{"formula": "B20 NiSi(001) slab", "case": "6.7 Å slab", "xc": "r²SCAN", "work function φ [eV]": 4.7, "measured": "NiSi (Pnma): work function 4.84 eV (approximate value)"}
{"formula": "tetragonal PdAg2(001) slab", "sg": "I4/mmm", "case": "11.8 Å slab", "xc": "r2SCAN+SOC", "work function φ [eV]": 4.3}
{"formula": "Ru5Co", "sg": "R32", "case": "(10-10) surface, 4.0 Å film", "xc": "r²SCAN", "work function φ [eV]": 4.5}
{"formula": "tetragonal AgCu2Zn3(110) slab", "sg": "P4/mmm", "case": "6.0 Å slab", "xc": "PBEsol", "work function φ [eV]": 4.6}
{"formula": "HfSnS2Te2", "sg": "P2/m", "case": "sheet, 1 layer", "xc": "r2SCAN+rVV10", "remark": "doubtful", "work function φ [eV]": 5.5}
{"formula": "TaWS4", "sg": "Pmmn", "case": "sheet, 3 layers", "xc": "r2SCAN+D3(BJ)+SOC", "work function φ [eV]": 6.0}
{"formula": "trigonal Na2Ta2SeS3(11-20) slab", "sg": "P3m1", "case": "8.5 Å slab", "xc": "r²SCAN", "work function φ [eV]": 3.5}
{"formula": "tetragonal YScPd2(110) slab", "sg": "P4/mmm", "case": "4.7 Å slab", "xc": "PBEsol", "work function φ [eV]": 3.2}
{"formula": "Ag4Cu", "sg": "Cmcm", "case": "(001) surface, 6.0 Å film", "xc": "PBEsol", "work function φ [eV]": 4.4}
{"formula": "orthorhombic Hf2Zr3Rh3(100) slab", "sg": "Immm", "case": "8.5 Å slab", "xc": "MGGAC", "work function φ [eV]": 3.8}
{"formula": "orthorhombic NiSbAs(100) slab", "sg": "Pmn2_1", "case": "9.3 Å slab", "xc": "r²SCAN", "work function φ [eV]": 4.8}
{"formula": "tetragonal Mn2Co4Ga2C(101) slab", "sg": "I4/mmm", "case": "8.4 Å slab", "xc": "PBEsol", "work function φ [eV]": 4.9}
{"formula": "monoclinic Tl2WCl4Br2(001) slab", "sg": "C2/m", "case": "11.4 Å slab", "xc": "r²SCAN", "work function φ [eV]": 4.6}
{"formula": "BaPd4B", "sg": "Pnma", "case": "(001) surface, 6.0 Å film", "xc": "r²SCAN", "work function φ [eV]": 2.8}
{"formula": "orthorhombic Mg2LaY2(001) slab", "sg": "Cmcm", "case": "11.0 Å slab", "xc": "r²SCAN", "work function φ [eV]": 3.4}
{"formula": "Rh2Co", "case": "(0001) film, about 13 Å thick ({111} on the underlying cubic axes), with Ag for the outermost Rh", "xc": "PBEsol", "work function φ [eV]": 4.9}
{"formula": "HfCu4Zn4", "sg": "I4/mmm", "case": "(100) surface, 12.6 Å film", "xc": "HSE06", "work function φ [eV]": 4.6}
{"formula": "YRhAl4Ge2", "sg": "R-3m", "case": "(11-20) surface, 10.2 Å film", "xc": "LDA", "work function φ [eV]": 4.4}
{"formula": "rutile MoO2(110) slab", "sg": "P4_2/mnm", "case": "3.5 Å slab", "xc": "PBEsol", "work function φ [eV]": 5.7, "measured": "MoO2 (P21/c): work function 5.9 eV (photoemission spectroscopy)"}
{"formula": "GeTe", "case": "neutral germanium vacancy in a sheet, 36-atom supercell", "xc": "PBEsol", "remark": "doubtful", "work function φ [eV]": 4.9}
{"formula": "LuHCl", "sg": "R-3m", "case": "sheet, 3 layers", "xc": "vdW-DF-cx", "work function φ [eV]": 3.3}
{"formula": "Nb8Fe", "sg": "Fmmm", "case": "(010) surface, 19.4 Å film", "xc": "HSE06", "work function φ [eV]": 3.9}
{"formula": "orthorhombic Hf2PdSi2(100) slab", "sg": "Immm", "case": "3.8 Å slab", "xc": "r²SCAN", "work function φ [eV]": 3.9}
{"formula": "KZrTe2", "sg": "R3m", "case": "(11-20) surface, 4.1 Å film", "xc": "optB88-vdW", "remark": "doubtful: the cell's symmetry or starting geometry may have kept it from a lower structure", "work function φ [eV]": 3.4}
{"formula": "cubic MgScAu2(110) slab", "sg": "Fm-3m", "case": "14.0 Å slab", "xc": "HSE06", "work function φ [eV]": 3.8}
{"formula": "Y2Pd2In", "case": "film with its surfaces parallel to the (100) planes, approximately 8 Å thick, with Ge on the outermost Pd sites", "xc": "HSE06", "work function φ [eV]": 3.5}
{"formula": "LaRhPtAl2", "sg": "P4/nmm", "case": "(100) surface, 8.7 Å film", "xc": "r²SCAN", "work function φ [eV]": 3.8}
{"formula": "tetragonal Hf3Ru2Pd(101) slab", "sg": "P4/mmm", "case": "12.1 Å slab", "xc": "r2SCAN+SOC", "work function φ [eV]": 3.7}
{"formula": "BaPt2Zn4", "sg": "P42/mnm", "case": "(100) surface, 7.9 Å film", "xc": "PBEsol", "work function φ [eV]": 3.9}
{"formula": "YPt2Sn", "case": "film with its surfaces parallel to the (10-10) planes, approximately 12 Å thick, with Ni on the outermost Pt sites", "xc": "HSE06", "work function φ [eV]": 3.4}
{"formula": "2H-TaS2", "sg": "P6_3/mmc", "case": "freestanding sheet, 4-layer stack", "xc": "r2SCAN+D3(BJ)", "work function φ [eV]": 6.1, "measured": "TaS2 (P63/mmc): work function 5.6 eV"}
{"formula": "orthorhombic Y3Sn7(100) slab", "sg": "Cmmm", "case": "8.7 Å slab", "xc": "r2SCAN+rVV10", "work function φ [eV]": 4.0}